Calculated properties

r²SCAN+rVV10 gives tetragonal Mo4O5 in I4/m, no. 87 (remark: doubtful: the cell's symmetry or starting geometry may have kept it from a lower structure) a density of states N(E) averaged over approximately EF ± 0.2 eV of 0.611 states/eV per atom.

GGA-PBE predicts that a two-dimensional structure of indium monoselenide has an E_vac − E_CBM of 3.78 eV.

MACE-MPA-0 (machine-learned potential) predicts that rhombohedral Sc2LuAlO6 in R3, no. 146 has a bulk modulus B of 171 GPa.

MACE-MPA-0 (machine-learned potential) predicts that rhombohedral InAlO3 in R3m, no. 160 (-2.25% (10-10) biaxial strain) has a ΔE vs. the undeformed cell of 10.30 meV per atom and a half-trace of the in-plane stress tensor (compression negative) of -6.671 GPa.

PET-OMat-S (machine-learned potential) gives MnPt2Ni9 in P4/mmm a formation enthalpy of -0.08 eV/atom.

rev-vdW-DF2 gives W4Se3Te5 in Pm a V/N of 24.7 Å³/atom.

GGA-PBE gives cubic Fe6AlSbN2 in Fm-3m, no. 225 a density of states N(E) averaged over approximately EF ± 0.2 eV of 0.977 states/eV per atom, a DOS spin polarization near EF of -43.61 % and a highest spin magnetic moment among all atomic sites of 1.841 μB.

RPBE+D3 gives a two-dimensional structure of AgBiCl4 (at the lattice parameters of NaBiCl4) a calculated band gap Eg of 1.68 eV.

GGA-PBEsol gives beta-molybdenum disilicide (+1.2% (0001) biaxial strain) a V/N of 13.5 Å³/atom. In the lab, unstrained MoSi2 (I4/mmm) shows a volume of 13.42 Å³/atom (diffraction).

rev-vdW-DF2 gives TiW2NbSi4 in Pmm2 (+2% uniaxial strain along [010], other dimensions held) a density of states N(E) averaged over approximately EF ± 0.2 eV of 0.495 states/eV per atom, a ΔE vs. the undeformed cell of 5.370 meV per atom and a σ_uniaxial (tensile > 0) of 5.895 GPa.

GGA-PBEsol gives BeCdNCl in P3m1 (at 10 GPa) a calculated band gap Eg of 0.53 eV.

r²SCAN predicts that a two-dimensional structure of ordered W0.5Mo0.5S2 (remark: without LO-TO splitting) has a highest Γ-point phonon frequency of 459 cm-1.